Calculated properties

| Compound | Space group | Case | Method | Remark | Result | experimental value |
|---|---|---|---|---|---|---|
| ZnPd6W | P4/mmm | neutral Vac_Pd (next to 8 Pd, 2 W and 2 Zn), 32-atom simulation cell | GGA-PBEsol | - | density of electronic states g(E) within roughly 0.4 eV on either side of the Fermi level 0.499 states/eV per atom | - |
| PdPt3CaB | P6/mmm | Au_Pd, substitution level 1/6 | TM | doubtful: it includes the strain energy of another functional's geometry | energy of substitution -0.20 eV | - |
| Pb4SnS4Se | Cm | - | HSE | - | enthalpy of formation -0.53 eV atom⁻¹ | - |
| cuprous hexafluoroantimonate | R-3 | - | r²SCAN | doubtful | spin polarization near the Fermi level -28.44 % | - |
| YLuSi2 | Pm | - | r²SCAN | - | aggregate shear-wave velocity V_S 3.357 km/s; θ_D from elastic constants 401.4 K | - |
| RhNbSi | Pnma | neutral Nb_Rh, 24-atom simulation cell | optB88-vdW | - | density of electronic states g(E) within roughly 0.4 eV on either side of the Fermi level 0.533 states/eV per atom | - |
| Y4CSn2 | I4/mmm | neutral Vac_C, 35-atom simulation cell | GGA-PBEsol | doubtful | total spin moment per cell 0.458 μ_B; highest spin magnetic moment among all atomic sites 0.027 μ_B | - |
| Rh3HfB | Pm-3m | neutral Vac_Rh, 35-atom simulation cell | HSE | - | calculated occupied-unoccupied gap 0.000 eV | - |
| Ag3Au2Pd2 | C2/m | (110)-oriented surface, 3.7 Å thin film | r²SCAN | - | mean distance to the closest neighbouring atom 2.729 angstrom; slab thickness between the outermost nuclei 2.879 angstrom; closest atom–atom distance 2.693 angstrom | - |
| Al2Cu3CoTi2 | Pm | neutral Vac_Ti (next to 4 Al, 6 Cu and 4 Ti), 32-atom simulation cell | r²SCAN | - | avg. 1NN radial relaxation around the defect (+ outward, − inward) -0.056 angstrom; largest displacement of a host atom 0.316 angstrom | - |
| NbTa2Hf3C6 | P-1 | - | r2SCAN+SOC | - | density of electronic states g(E) within roughly 0.4 eV on either side of the Fermi level 0.263 states/eV per atom | - |
| HgCd2Te3 | Cmc21 | (110)-oriented surface, 13.8 Å thin film | TASK | - | calculated smallest direct gap 1.879 eV | - |
| Al3Ta5 | Fmmm | - | SCAN | - | density of electronic states g(E) within roughly 0.4 eV on either side of the Fermi level 0.488 states/eV per atom | - |
| ZnRh3La2 | R-3m | neutral Vac_Rh, 24-atom simulation cell | r²SCAN | - | density of electronic states g(E) within roughly 0.4 eV on either side of the Fermi level 0.469 states/eV per atom | - |
| CdZnS2 | Cm | (010) surface, 9.8 Å film | HISS | doubtful: it includes the strain energy of another functional's geometry | surface energy γ 0.47 J/m2 | - |
| BiSO3F | P21/m | (010) surface, 10.6 Å film | SevenNet-l3i5 (machine-learned potential) | - | surface energy γ 0.26 J/m2 | - |
| Sr3Al2SnGe | Imm2 | (100) surface, 8.7 Å film | GGA-PBEsol | - | surface energy γ 0.89 J/m2 | - |
| zirconium monogermanide | Cmcm | (010)-oriented surface, 5.0 Å thin film | HSE | doubtful | electron work function 3.46 eV | - |
| SnCu8 | I4/mmm | - | HISS | doubtful | density of electronic states g(E) within roughly 0.2 eV on either side of the Fermi level 0.184 states/eV per atom | - |
| Ti2CF2 | P-3m1 | sheet, 3 layers | HSE06+D3(BJ) | - | electron work function 4.54 eV | - |
| GaNi7P2 | I4/mmm | neutral Vac_Ni (10-fold site), 50-atom simulation cell | r²SCAN | - | density of electronic states g(E) within roughly 0.4 eV on either side of the Fermi level 0.517 states/eV per atom | - |
| NbWSi2C4 | P3m1 | (11-20) surface, 7.8 Å film | GGA-PBEsol | - | surface energy γ 2.07 J/m2 | - |
| AlIn3P3As | R3m | Ge_As (next to 4 In), substitution level 1/6 | r²SCAN | - | energy of substitution 1.46 eV | - |
| InGa5Al2P2As6 | Fmm2 | - | HSE | - | calculated E_gap 1.64 eV | - |
| Ge3SSeTe | Cm | - | GGA-PBEsol | - | enthalpy of formation -0.20 eV atom⁻¹ | - |
| Ga2Hg3ZnV2 | Fmmm | - | HSE | - | calculated E_gap 0.00 eV | - |
| TiS2I2 | C2/m | 2D sheet, 3-layer stack | r2SCAN+SOC | - | conduction band minimum below the vacuum level 5.07 eV | - |
| Ge5Si3C6 | Cm | Al_Si (site 3 of 3), substitution level 1/9 | GFN1-xTB (tight binding) | - | density of electronic states g(E) within roughly 0.4 eV on either side of the Fermi level 0.147 states/eV per atom | - |
| InY4Se3 | I4/mmm | - | GGA-PBEsol | - | density of electronic states g(E) within roughly 0.4 eV on either side of the Fermi level 0.326 states/eV per atom | - |
| Mo2WNb | Immm | - | HSE | - | density of electronic states g(E) within roughly 0.2 eV on either side of the Fermi level 0.348 states/eV per atom; ⟨v_F⟩ 8.800 10⁵ m/s | - |
| PbYbLi | P-6m2 | (11-20)-oriented surface, 4.8 Å thin film | r²SCAN | - | mean distance to the closest neighbouring atom 2.929 angstrom; slab thickness between the outermost nuclei 3.416 angstrom; closest atom–atom distance 2.814 angstrom | - |
| cobalt monoboride | Cmcm | - | r²SCAN | - | volume per atom 7.6 Å³ per atom | CoB (Pnma): volume = 7.86 Å³/atom (diffraction) |